When undoped AgGaTe2 (I-42d) is measured, the band gap is 1.32 eV. Within DFT-HSE06, Te-site As (AsTe) in chalcopyrite AgGaTe₂ (with 6.25% arsenic) is found to have a calculated widest gap near the Fermi level of 1.071 eV and a calculated gap between filled and empty levels of 0.000 eV.
A (110)-oriented surface of tetragonal ordered Sr₀.₅Ca₁.₅Zn (P4mm) (5.3 Å thick film) was studied in BLYP (remark: doubtful: it includes the strain energy of another functional's geometry), where its surface energy equals 0.53 J/m2.
Within DFT-HSE06, C-site Si (SiC) in hexagonal Ta₃CN₂ (P6̄m2) (with 25% silicon) is found to have a density of states within about 0.4 eV of the Fermi level of 0.250 states/eV per atom.
A (112̄0)-oriented surface of rhombohedral InBiO₂ (R3̄m) (8.4 Å thick film) was studied in DFT-HSE06, where its work function equals 3.83 eV.
Within DFT-r2SCAN, Al-site Zn (ZnAl) (next to 10 Al and 2 Ni) in orthorhombic NiAl₃ (Pmmm) (1-in-24 replacement) is found to have a lattice constant a of 2.772 Å, a lattice constant b of 3.603 Å, a lattice constant c of 5.477 Å, a mean distance from the doped site to its 12 nearest neighbours of 2.713 Å and a change in volume per atom of -0.674 %.
cubic Mg₂NiCu (Fm3̄m) was studied in DFT-PBEsol, where its lowest optical phonon at the zone centre (negative if imaginary) equals 114.2 cm⁻¹.
Within DFT-HSE06, As substituting for O (site 1 of 4) in LaVO4 (P21/c) (1 in 16) is found to have a lattice constant a of 6.819 Å, a lattice constant b of 7.166 Å, a lattice constant c of 9.351 Å, a mean distance from the doped site to its nearest neighbour of 2.357 Å and a change in volume per atom of 13.67 %.
Within PBEsol+DMFT, Sn-site Si (SiSn) in rhombohedral Fe₂TlSnO₆ (R3) (1-in-4 replacement) is found to have a largest lasting moment of a d shell in the paramagnet of 4.757 μB and a largest instantaneous moment of a d shell of 4.780 μB.
orthorhombic CsScUSe₅ (Cmcm) was studied in vdW-DF-cx, where its density of states within about 0.4 eV of the Fermi level equals 0.750 states/eV per atom, its spin polarisation near the Fermi level equals 94.24 % and its largest spin moment on one atom equals 1.976 μB.
orthorhombic TiV₆Mo₅ (Cmmm) was studied in DFT-PBEsol, where its elastic Debye temperature equals 312.5 K.
Neutral antisite S on the Se sublattice (SSe) in monoclinic NaSeAsS (Cc) (32-site supercell, all Δμ = 0 relative to the elemental phases) was studied in SevenNet-l3i5 (machine-learned potential), where its defect formation energy equals -0.03 eV.
Within DFT-r2SCAN, a (100)-oriented surface of tetragonal LaScPt₂Zn (I4̄m2) (6.1 Å thick film) is found to have a surface energy of 1.26 J/m2.
Experiment gives Cs2TiF6 (Fm-3m) a = 8.96 Å (cubic, X-ray diffraction). Within DFT-r2SCAN, Cs2TiF6 (Fm-3m) is found to have a lattice constant a of 9.034 Å.
Within DFT-PBEsol, a (010)-oriented surface of monoclinic Ba₂BiNbO₆ (C2/m) (12.0 Å thick film) is found to have a surface energy of 0.57 J/m2.
The (110) surface of Zr4TiZn (P4/mmm) (4.4 Å film) was studied in PBEsol+DMFT, where its largest lasting moment of a d shell in the paramagnet equals 0.188 μB, its largest instantaneous moment of a d shell equals 1.670 μB and its mass enhancement of the quasiparticles equals 1.041.
rhombohedral La₂YB₆ (R3̄m) was studied in DFT-PBEsol, where its longitudinal speed of sound in a polycrystal equals 6.526 km/s, its transverse speed of sound in a polycrystal equals 3.927 km/s and its elastic Debye temperature equals 550.9 K.
Measurements on undoped PdS (P42/m) find an optical gap of 1.6 eV (at an unstated temperature). Se substituting for S in PdS (P42/mmc) (6.25% Se) was studied in DFT-HSE06, where its calculated widest gap near the Fermi level equals 0.995 eV and its calculated gap between filled and empty levels equals 0.995 eV.
Ge-site In (InGe) in chalcopyrite MgGeAs₂ (1-in-8 replacement) was studied in DFT-PBEsol, where its substitution energy equals 0.49 eV.
tetragonal MgLa₂Zn₃Al₄ (P4̄m2) was studied in PBEsol+D3(BJ), where its density of states within about 0.4 eV of the Fermi level equals 0.342 states/eV per atom.
As-site Bi (BiAs) (9-fold site) in hexagonal SrRh₆As₄ (P6̄m2) (1-in-12 replacement) was studied in DFT-r2SCAN, where its density of states within about 0.4 eV of the Fermi level equals 0.470 states/eV per atom.
Within DFT-PBEsol, a (110)-oriented surface of monoclinic Ti₂Nb₂In (C2/m) (12.7 Å thick film) is found to have a density of states within about 0.2 eV of the Fermi level of 1.287 states/eV per atom.
C-site As (AsC) in a sheet of CoC₄N₂H₄Cl₂ (1-in-8 replacement) was studied in DFT-HSE06 (remark: doubtful: the cell isn't fully relaxed), where its electron affinity equals 3.78 eV.
Within DFT-HSE06, neutral antisite Ir on the Zr sublattice (IrZr) (14-fold site) in monoclinic ZrIr (P2₁/m) (32-atom host supercell, Ir-rich regime) (remark: doubtful: it includes the strain energy of another functional's geometry) is found to have a defect formation energy of 0.95 eV.
Within DFT-HSE06, a (100)-oriented surface of tetragonal SrAg₂GaS₄ (I4̄2m) (16.8 Å thick film) is found to have a calculated band gap of 0.00 eV.